{"compound": "CsCdSb", "space_group": "P6_3/mmc, No. 194", "method": "hybrid DFT (HSE06)", "volume per atom [Å³/atom]": 41}
{"compound": "ZrAlSe", "space_group": "P4/nmm, No. 129", "method": "DFT (LDA)", "volume per atom [Å³/atom]": 19}
{"compound": "ordered GaSe0.5S0.5", "space_group": "R3m, No. 160", "system": "uniaxial strain ∥ [1-100]: -0.5%", "method": "DFT (LDA)", "volume per atom [Å³/atom]": 22}
{"compound": "rutile GeO2", "space_group": "P42/mnm", "system": "-2.25% biaxial strain in the (110) plane", "method": "DFT (r2SCAN)", "volume per atom [Å³/atom]": 9, "observed": "unstrained GeO2 (P42/mnm): volume = 9.21 Å³/atom (diffraction)"}
{"compound": "SrC2", "space_group": "P4_2/mnm, No. 136", "method": "DFT (LDA)", "volume per atom [Å³/atom]": 19, "observed": "SrC2 (I4/mmm): volume = 19.09 Å³/atom (diffraction)"}
{"compound": "CaY2Te3", "space_group": "P-3m1, No. 164", "method": "DFT (r2SCAN)", "volume per atom [Å³/atom]": 30}
{"compound": "WCdAl2", "space_group": "I4/mmm, No. 139", "method": "DFT (PBEsol)", "remark": "doubtful: it relaxed to a cell whose proportions differ from the given one's by over 8%", "volume per atom [Å³/atom]": 16}
{"compound": "ordered Mg0.5Zn1.5Ni", "space_group": "P6/mmm, No. 191", "method": "HISS", "volume per atom [Å³/atom]": 14}
{"compound": "CaYbCo4Ge4", "space_group": "Cmmm", "method": "rev-vdW-DF2", "volume per atom [Å³/atom]": 16}
{"compound": "Ta2MoRh", "space_group": "P4/mmm", "method": "r²SCAN+rVV10", "volume per atom [Å³/atom]": 16}
{"compound": "CoTe", "space_group": "P6_3/mmc, No. 194", "method": "hybrid DFT (HSE06)", "volume per atom [Å³/atom]": 17}
{"compound": "W3Si4", "space_group": "I4/mmm, No. 139", "method": "optPBE-vdW", "volume per atom [Å³/atom]": 14}
{"compound": "Sc3HF2Br3I3", "space_group": "Cm, No. 8", "method": "vdW-DF2", "volume per atom [Å³/atom]": 25}
{"compound": "Pt2Ag3", "space_group": "Immm, No. 71", "method": "DFT (PBEsol)", "volume per atom [Å³/atom]": 16}
{"compound": "MgY3GaSi", "space_group": "I4/mmm, No. 139", "method": "r²SCAN+D3(BJ)-ATM", "volume per atom [Å³/atom]": 23}
{"compound": "ScAlB4", "space_group": "P6/mmm, No. 191", "system": "2:2 superlattice", "method": "DFT (r2SCAN)", "volume per atom [Å³/atom]": 9}
{"compound": "AgAu3Al4", "space_group": "I4mm, No. 107", "method": "DFT (r2SCAN)", "volume per atom [Å³/atom]": 17}
{"compound": "CsScMnCl6", "space_group": "P312, No. 149", "method": "hybrid DFT (HSE06)", "volume per atom [Å³/atom]": 33}
{"compound": "AlTe", "space_group": "Fm-3m, No. 225", "method": "DFT (r2SCAN)", "volume per atom [Å³/atom]": 25}
{"compound": "La2Ni2I", "space_group": "P-6m2, No. 187", "method": "MACE-MPA-0 (machine-learned potential)", "volume per atom [Å³/atom]": 27}
{"compound": "NaCuS", "space_group": "P63/mmc", "method": "HSE12s", "volume per atom [Å³/atom]": 18}
{"compound": "PtNi", "space_group": "R-3m", "system": "+1% biaxial strain in the (11-20) plane", "method": "DFT (LDA)", "volume per atom [Å³/atom]": 13}
{"compound": "InNbCu4", "space_group": "F-43m, No. 216", "method": "MACE-MPA-0 (machine-learned potential)", "volume per atom [Å³/atom]": 14}
{"compound": "SiC", "space_group": "P-6m2", "system": "-3% uniaxial strain along [0001]", "method": "GFN1-xTB (tight binding)", "volume per atom [Å³/atom]": 15, "observed": "unstrained SiC (R3m): volume = 10.33 Å³/atom (diffraction)"}